Hf3Ti2N5 [R-3m], +1% uniaxial strain along [0001] / PET-OMAD-S (machine-learned potential) / total energy per atom referenced to zero strain: 0.813 meV per atom / uniaxial stress (tension positive): 2.466 GPa
Ti$_{2}$CN [Pmmn, #59], under uniaxial strain of +1.6% in the [010] direction / DFT-r2SCAN / near-Fermi-level density of states (DOS, window half-width ≈ 0.2 eV): 0.286 states/eV per atom / total energy per atom referenced to zero strain: 3.831 meV per atom / uniaxial stress (tension positive): 7.899 GPa
ZnNa$_{2}$GeO$_{4}$ [Pmm2, #25] / MACE-MPA-0 (machine-learned potential) / lowest Γ-point phonon frequency excluding acoustic modes (imaginary reported as negative): -316.6 cm⁻¹
Ti$_{4}$CuLiS$_{8}$ [F$\bar{4}$3m, #216], under uniaxial strain of -1% in the [111] direction / DFT-r2SCAN / V/N: 18 Å³ per atom
1T-VTe$_{2}$ [P$\bar{3}$m1, #164] / PBE+rVV10L / near-Fermi-level density of states (DOS, window half-width ≈ 0.2 eV): 0.673 states/eV per atom / avg. Fermi velocity v$_{F}$: 3.264 10⁵ m/s / degree of spin polarisation around E$_{F}$: 2.00 % / largest on-site spin moment: 0.726 μ_B
PbGe3Se4 [Pm], -1.5% biaxial strain in the (001) plane / DFT (LDA) / calculated E$_{gap}$: 0.2 eV
Y$_{2}$Tl$_{2}$S$_{3}$O [Pm, #6], +2% equibiaxial strain in (001) / DFT-PBE / calculated smallest direct gap: 1.911 eV
half-Heusler ScPtSb [F-43m] / DFT-PBEsol / lowest Γ-point phonon frequency excluding acoustic modes (imaginary reported as negative): 158.0 cm⁻¹
Pb$_{6}$C$_{5}$Ge [P3m1, #156] / MACE-MPA-0 (machine-learned potential) (remark: doubtful: it includes the strain energy of another functional's geometry) / E$_{form}$: 1.3 eV per atom
quartz (SiO$_{2}$) [P3$_{2}$21, #154] / DFT-r2SCAN / V/N: 13 Å³ per atom [expt.: volume 12.57 Å³/atom (diffraction)]
Sb2S3, sheet, +2.4% biaxial strain in its plane / HSE06@PBE / ionization energy: 6.2 eV
GeSiO$_{4}$ [Cmmm, #65], [001]–[100] shear strain: +3.38% / DFT-HSE06 / calculated smallest direct gap: 5.114 eV
Si$_{4}$GeSn$_{3}$ [R3m, #160], +1.6% biaxial (0001) strain at constant perpendicular cell length / GFN1-xTB (tight binding) / total energy per atom referenced to zero strain: 4.689 meV per atom / average in-plane normal stress (+ tensile, − compressive): 1.658 GPa
NbN [Fm-3m] / AM05 / DOS at E$_{F}$: 0.434 states/eV per atom / avg. Fermi velocity v$_{F}$: 8.923 10⁵ m/s / energy difference ΔE with respect to the P63/mmc phase: 167.6 meV per atom
CdP$_{2}$ [P2$_{1}$/c, #14] / PBE+D3 / calculated E$_{gap}$: 0.6 eV [expt.: CdP2 (phase not stated): band gap 2.02 eV]
TiSi2C3 [I-4m2] / LDA (VWN) / calculated E$_{gap}$: 0.8 eV